Computed values

Formula  Space group  Theory  Volume [Å³/atom]  experimental value
spinel Tm2CdS4  -  OFR2  24.0  -
orthorhombic NaIn(TeO3)2  Pbca  PBE0  15.2  volume = 14.96 Å³/atom (298 K, diffraction)